Computed values

clinopyroxene magnesium metagermanate was studied in hybrid DFT (HSE06), where its computed bandgap energy equals 4.3 eV. Measurements on MgGeO3 (Pbca) find an optical gap of 5.68 eV (polycrystal, 295 K, diffuse reflectance).

A (001) film of ScN (about 11 Å thick, with In for the outermost Sc) was studied in hybrid DFT (HSE06), where its computed bandgap energy equals 1.1 eV.

Within r²SCAN+rVV10, Fe₆Co₅Ni (space group No. 65) is found to have a computed bandgap energy of 0.0 eV.

Within HSE06@PBE, NbSeSBr₂ (space group No. 2) is found to have a computed bandgap energy of 1.9 eV.

the (112̄0) ScTaC₂ surface (space group No. 166) (9.5 Å thick) was studied in DFT-PBEsol, where its computed bandgap energy equals 0.0 eV.

A (110) film of cobalt disilicide (with a thickness of about 11 Å) was studied in WC, where its computed bandgap energy equals 0.0 eV.

The (100) surface of ZrO2 (space group P42/nmc) (3.6 Å film) was studied in HSE06@PBE, where its computed bandgap energy equals 5.4 eV. Measurements on bulk ZrO2 (tetragonal, P42/nmc) find a band gap of 5.8 eV.

the (110) chalcopyrite GaP₀.₅As₀.₅ surface (17.7 Å thick) was studied in DFT-PBEsol, where its computed bandgap energy equals 0.9 eV. Measurements on bulk GaP0.5As0.5 (alloy, F-43m) find a band gap of 2.0 eV (300 K).

the (110) cubic trilithium antimonide surface (9.2 Å thick) was studied in GLLB-SC, where its computed bandgap energy equals 2.1 eV. When bulk Li3Sb (β, Fm-3m) is measured, the band gap is 1.25 eV.

Within hybrid DFT (HSE06), Na2H6SeSO10 (space group P1) is found to have a computed bandgap energy of 6.1 eV.

Within WC, AgGaAsBr (space group No. 9) is found to have a computed bandgap energy of 0.0 eV.

Within LDA (VWN), tungsten digermanide (space group No. 139) is found to have a computed bandgap energy of 0.0 eV.

Within DFT-PBE, indium monobromide (space group No. 63) is found to have a computed bandgap energy of 1.3 eV. Measurements on it find a band gap of 2.13 eV (an indirect exciton gap, at 2 K, by wavelength-modulated absorption, on a single crystal).

ordered MgSn₀.₂₅Si₀.₂₅Ge₀.₅O₃ (space group No. 1) was studied in TPSS, where its computed bandgap energy equals 0.8 eV.

Within DFT-PBE, the (110) InPb₄Te₅ surface (space group No. 139) (9.6 Å thick) is found to have a computed bandgap energy of 0.0 eV.

Within DFT (r2SCAN), Pt₄Tl₂P₃I₃ (space group No. 156) is found to have a computed bandgap energy of 0.0 eV.

the (010) RuNiGe₂ surface (space group No. 31) (16.8 Å thick) was studied in DFT-PBEsol, where its computed bandgap energy equals 0.0 eV.

Within DFT (LDA), the (112̄0) ordered TiSi₀.₅Ge₀.₅ surface (space group No. 187) (5.2 Å thick) is found to have a computed bandgap energy of 0.0 eV.

ordered Sn₀.₅Ge₀.₅SSe (space group No. 6) was studied in HSE06@PBE, where its computed bandgap energy equals 0.9 eV.

Within DFT-PBE, the (001) hafnium oxysulfide surface (space group No. 198) (5.6 Å thick) is found to have a computed bandgap energy of 2.6 eV.

the (001) cotunnite-type plumbous fluoride surface (11.5 Å thick) was studied in HSE06@PBE, where its computed bandgap energy equals 5.6 eV. Experiment gives bulk PbF2 (Fm-3m) a band gap of 5.84 eV (298 K, reflectance).

Within DFT (LDA), cubic barium difluoride (space group No. 225) is found to have a computed bandgap energy of 6.6 eV. Experiment gives it a band gap of 10.6 eV.

MgBi2O6 (space group Pmn21) was studied in DFT (r2SCAN), where its computed bandgap energy equals 0.5 eV. In the lab, MgBi2O6 (P42/mnm) shows a band gap of 1.8 eV (powder, optical band gap).

Within PBE0@PBE, B₂Nb₂SO₇ (space group No. 8) is found to have a computed bandgap energy of 3.1 eV.

Within DFT-PBEsol, YAg₂Au₂In (space group No. 44) is found to have a computed bandgap energy of 0.0 eV.

Cu2MnGeS4 (space group Pmn21) was studied in rSCAN, where its computed bandgap energy equals 0.7 eV. Experiment gives Cu2MnGeS4 (Pmn21) a band gap of 2.21 eV.

Within DFT (r2SCAN), TbLaTe₆ (space group No. 38) (remark: not the ground state) is found to have a computed bandgap energy of 0.0 eV.

Within DFT (LDA), OsRuAs4 (space group P2/m) is found to have a computed bandgap energy of 0.4 eV.

Hf₂CN (space group No. 164) was studied in WC, where its computed bandgap energy equals 0.0 eV.

The (100) surface of Ni3Fe (space group Pmmn) (8.1 Å film) was studied in DFT-PBE, where its computed bandgap energy equals 0.0 eV.

Within DFT (r2SCAN), the (112̄0) rhombohedral germanium(II) telluride surface (8.4 Å thick) is found to have a computed bandgap energy of 0.8 eV. Experiment gives bulk GeTe (R3m) an optical gap of 0.5 eV.

InAg₂Sb (space group No. 25) was studied in DFT (r2SCAN), where its computed bandgap energy equals 0.0 eV.